| compound | space group | system | experimental value | functional | computed band gap [eV] |
|---|---|---|---|---|---|
| (11-20)-oriented AlGa3N4 surface | P3m1, No. 156 | 4.8-Å-thick slab | AlGa3N4 (alloy, P63mc): band gap 3.95 eV (film, 106 nm, 300 K, spectroscopic ellipsometry) | HSE06@PBE | 2.52 |
| MoWO6 | Pmc21, No. 26 | freestanding sheet, 1L | - | rVV10 | 1.23 |
| Fe5Mn | P2/m, No. 10 | - | - | DFT-r2SCAN | 0.00 |
| (110)-oriented zinc-blende SiGe surface | - | 5.9 Å thick hydrogen-passivated film | Si0.5Ge0.5 (alloy, amorphous): optical gap 1.43 eV (film, hydrogenated a-Si,Ge:H, about 50 at.% Ge, magnetron sputtered, Tauc plot) | HSE06@PBE | 2.17 |
| (110)-oriented chalcopyrite GaInP2 surface | - | 6.0-Å-thick slab | bulk Ga0.5In0.5P (alloy, F-43m): band gap 1.98 eV | HSE06@PBE | 1.17 |
| In2ClBr | Amm2 | sheet, 1 layer | - | vdW-DF-cx | 2.52 |
| (11-20)-oriented hexagonal close-packed zirconium surface | - | 9.6-Å-thick slab | bulk Zr (hexagonal, P63/mmc): band gap 0 eV (a metal, no gap) | PBEsol+SOC | 0.00 |
| (110)-oriented zinc-blende cadmium(II) selenide surface | F-43m, No. 216 | 8.6-Å-thick slab | bulk CdSe (sphalerite, F-43m): band gap 1.7 eV (300 K, direct) | PBE+D3(BJ) | 1.42 |
| (100)-oriented PbMg surface | Pmma, No. 51 | 16.0-Å-thick slab | - | LDA (VWN) | 0.00 |
| (11-20)-oriented B4N2AsP surface | R3m, No. 160 | 5.9-Å-thick slab | - | BLYP | 0.96 |
| (110)-oriented half-Heusler BiCoZr surface | - | 8.7-Å-thick slab | - | DFT-PBEsol | 0.23 |
| barium tin tetrafluoride (BaSnF4) | P4/nmm, No. 129 | freestanding sheet, 2-layer stack | - | PBE0@PBE | 5.17 |